{"formula": "ScInN₂", "sg": "P4/mmm, No. 123", "xc": "PET-MAD-S 1.6 (machine-learned potential)", "lowest zone-center optical phonon frequency (negative if imaginary) [1/cm]": 169.3}
{"formula": "Co₂GeSi", "sg": "P2₁, No. 4", "case": "+4.5% shear strain between [001] and [010]", "xc": "PET-OMat-S (machine-learned potential)", "strain energy [meV per atom]": 7.329, "shearing stress [GPa]": 4.457}
{"formula": "K2CuGaH6", "sg": "Fm-3m", "case": "at 3 GPa", "xc": "PBE+D3(BJ)", "near-Fermi-level density of states (DOS, window half-width ≈ 0.2 eV) [states/eV per atom]": 0.109}
{"formula": "LuScTaNbO₈", "sg": "P2, No. 3", "case": "+3% biaxial strain in the (010) plane", "xc": "SevenNet-l3i5+D3(BJ) (machine-learned potential)", "strain energy [meV per atom]": 19.93, "direction-averaged in-plane stress σ_ip (positive for tension) [GPa]": 8.666}
{"formula": "Li₂NbTaO₆", "sg": "R3̄, No. 148", "xc": "WC", "computed bandgap energy [eV]": 2.74}
{"formula": "β-LiAl", "case": "+2% uniaxial strain along [001]", "xc": "DFT-PBE", "V/N [Å³/atom]": 16.1}
{"formula": "Sr₂NiTeO₆", "sg": "I4/m, No. 87", "case": "-0.5% uniaxial strain along [001]", "measured": "unstrained Sr2NiTeO6 (C2/m): volume = 12.33 Å³/atom (diffraction)", "xc": "DFT-r2SCAN", "remark": "not the ground state", "V/N [Å³/atom]": 12.3}
{"formula": "GeSi₉", "sg": "I4̄m2, No. 119", "xc": "GFN1-xTB (tight binding)", "elastic stiffness constant C13 [GPa]": 61.35, "elastic stiffness constant C33 [GPa]": 125.8, "elastic stiffness constant C44 [GPa]": 55.60}
{"formula": "defect chalcopyrite HgIn₂Se₄", "measured": "a = 5.764, c = 11.8 Å, density = 6.3 g/cm³ (defect chalcopyrite)", "xc": "DFT-PBE", "unit-cell edge length a [Å]": 6.018, "lattice parameter c [Å]": 11.81, "density ρ [g/cm³]": 5.795, "average distance from each atom to its closest neighbor [Å]": 2.653}
{"formula": "Cd₂HgZnTe₄", "sg": "P3m1, No. 156", "case": "P3m1 order with 30% unlike pairs", "xc": "SevenNet-l3i5 (machine-learned potential)", "formation energy per atom [eV per atom]": -0.38}
{"formula": "Mg₃ZnO₄", "sg": "Pmmm, No. 47", "case": "+2.25% shear strain between [001] and [100]", "xc": "DFT-PBE", "conduction-band effective mass [mₑ]": 0.30}
{"formula": "Cu₂InScO₄", "sg": "P3̄m1, No. 164", "xc": "DFT-PBE", "modulus of rigidity (Hill average) [GPa]": 40.92, "polycrystalline Young's modulus (Hill) [GPa]": 110.9, "elastic stiffness constant C11 [GPa]": 182.7, "elastic stiffness constant C13 [GPa]": 94.58, "elastic stiffness constant C44 [GPa]": 19.29}
{"formula": "InGaSSe", "sg": "P3m1, No. 156", "case": "-1.5% biaxial strain in the (0001) plane", "xc": "PBE+D3(BJ)", "V/N [Å³/atom]": 24.7}
{"formula": "wurtzite InN", "measured": "InN (F-43m): highest zone-centre phonon = 457 cm⁻¹ (film, Raman scattering)", "xc": "PET-OMat-S (machine-learned potential)", "remark": "without LO-TO splitting", "highest Γ-point phonon frequency [1/cm]": 538}
{"formula": "InGaAsSb", "sg": "Pmm2, No. 25", "case": "+2.4% uniaxial strain along [100]", "xc": "DFT (LDA)", "V/N [Å³/atom]": 28.3}
{"formula": "Mn₂SeTe", "sg": "P6̄m2, No. 187", "case": "-1.2% biaxial strain in the (0001) plane", "xc": "PET-OMat-S (machine-learned potential)", "V/N [Å³/atom]": 20.9}
{"formula": "L10 CoPt", "sg": "P4/mmm, No. 123", "xc": "DFT-PBE", "B_0 [GPa]": 219}
{"formula": "GaSb", "case": "isolated sheet", "xc": "DFT-PBEsol", "lowest zone-center optical phonon frequency (negative if imaginary) [1/cm]": 48.36}
{"formula": "KLiTa2O6", "sg": "R3", "case": "+0.75% biaxial strain in the (0001) plane", "xc": "DFT-r2SCAN", "V/N [Å³/atom]": 12.5}
{"formula": "SrCaTi₂O₆", "sg": "Pmm2, No. 25", "xc": "DFT-PBE", "remark": "doubtful: it includes the strain energy of another functional's geometry", "formation energy per atom [eV per atom]": -3.13}
{"formula": "cubic perovskite SrCoO3", "sg": "Pm-3m", "case": "spins ferromagnetic", "measured": "SrCoO3 (cubic perovskite, Pm-3m): saturation moment per atom = 0.5 μB", "xc": "AM05", "net magnetic moment μ [μB per atom]": 0.50}
{"formula": "Re₃B", "sg": "Cmcm, No. 63", "case": "+1% uniaxial strain along [010]", "xc": "DFT-PBE", "near-Fermi-level density of states (DOS, window half-width ≈ 0.2 eV) [states/eV per atom]": 0.562, "strain energy [meV per atom]": 1.516, "uniaxial stress (+ tensile, − compressive) [GPa]": 3.817}
{"formula": "Zr3WGe3Si5", "sg": "P2", "case": "+4.5% shear strain between [010] and [100]", "xc": "DFT-PBE", "average distance from each atom to its closest neighbor [Å]": 2.646, "minimum first-shell distance around Zr [Å]": 2.681, "maximum first-shell Zr–neighbour separation r_max [Å]": 3.479}
{"formula": "stannite CuZn₂GaS₄", "case": "+0.75% uniaxial strain along [001]", "xc": "DFT-PBEsol", "lowest zone-center optical phonon frequency (negative if imaginary) [1/cm]": 88.14, "direction-averaged optical dielectric constant": 7.192, "long-wavelength refractive index n_∞ averaged over polarisation directions": 2.682}
{"formula": "vacancy-ordered double perovskite Cs2PtCl6", "sg": "Fm-3m", "case": "-0.5% uniaxial strain along [111]", "xc": "DFT-PBEsol", "directionally averaged hole effective mass (harmonic mean) [mₑ]": 3.273, "strain energy [meV per atom]": 0.067, "uniaxial stress (+ tensile, − compressive) [GPa]": -0.091}
{"formula": "NaLaGe2O6", "sg": "I-42m", "xc": "WC", "V/N [Å³/atom]": 10.9}
{"formula": "SiGe₇", "sg": "P3m1, No. 156", "case": "-3% uniaxial strain along [0001]", "xc": "DFT-PBEsol", "remark": "doubtful", "strain energy [meV per atom]": 9.010}
{"formula": "K₃N", "sg": "P6₃/mmc, No. 194", "measured": "K3N (P63/mcm): volume = 49.98 Å³/atom (diffraction)", "xc": "DFT (LDA)", "V/N [Å³/atom]": 23.0}
{"formula": "CsSe2O6", "sg": "Fd-3m", "xc": "DFT (LDA)", "remark": "doubtful: it includes the strain energy of another functional's geometry", "formation energy per atom [eV per atom]": -1.10}
{"formula": "Ru₂B₃", "sg": "P6₃/mmc, No. 194", "xc": "TPSS", "computed bandgap energy [eV]": 0.00}
{"formula": "Cd₂MgSe₃", "sg": "P3m1, No. 156", "case": "+4.5% uniaxial strain along [1-100]", "xc": "DFT-PBE", "directionally averaged hole effective mass (harmonic mean) [mₑ]": 0.253, "uniaxial stress (+ tensile, − compressive) [GPa]": 2.076}
{"formula": "2H-SnS₂", "case": "+1% biaxial strain in the (0001) plane, other dimensions held", "xc": "DFT (LDA)", "strain energy [meV per atom]": 2.108, "direction-averaged in-plane stress σ_ip (positive for tension) [GPa]": 1.630}